Computed values

| Crystal | Space group | System | experimental value | Method | Remark | Result |
|---|---|---|---|---|---|---|
| sulvanite Cu3NbS4 | P-43m | on the r2SCAN structure | - | DD-r2SCANH with spin-orbit coupling | - | calculated E$_g$ (direct) 3.37 eV |
| Pt2B | P63/mmc | - | - | vdW-DF-cx | - | cell length a 2.911 Å; cell parameter along the c axis 10.357 Å |
| brannerite-type MgV2O6 | C2/m | - | formation enthalpy -2200 kJ/mol (298 K, Kubaschewski's thermochemical tables) | rev-vdW-DF2 | - | formation energy -2.6 eV atom⁻¹ |
| 1T-CrTe$_2$ | - | - | a = 3.782, c = 6.02 Å (single crystal, 120 K, single-crystal X-ray diffraction) | PBE+D3 | D3 may have made this false | cell length a 3.747 Å; cell parameter along the c axis 5.941 Å |
| NbMn$_2$ | P6$_3$/mmc | - | - | RPBE | in its own antiferromagnetic order | magnetic moment per atom 0.0 μB/atom |
| Cs2AgBiBr6 | Fm-3m | - | highest zone-centre phonon 175 cm⁻¹ (single crystal, Raman spectroscopy at 532 nm) | AM05 | without LO-TO splitting | maximum zone-center phonon frequency (no LO-TO splitting) 165 cm-1 |
| Rb(H$_2$SeO$_3$)(HSeO$_3$) | P2$_1$2$_1$2$_1$ | - | volume 13.84 Å³/atom (diffraction) | optB88-vdW | - | V/N 14 Å^3/atom |
| MgBr$_2$ | P-3m1 | - | band gap 8.2 eV | HSE06 hybrid DFT | - | calculated E$_g$ (direct) 5.76 eV |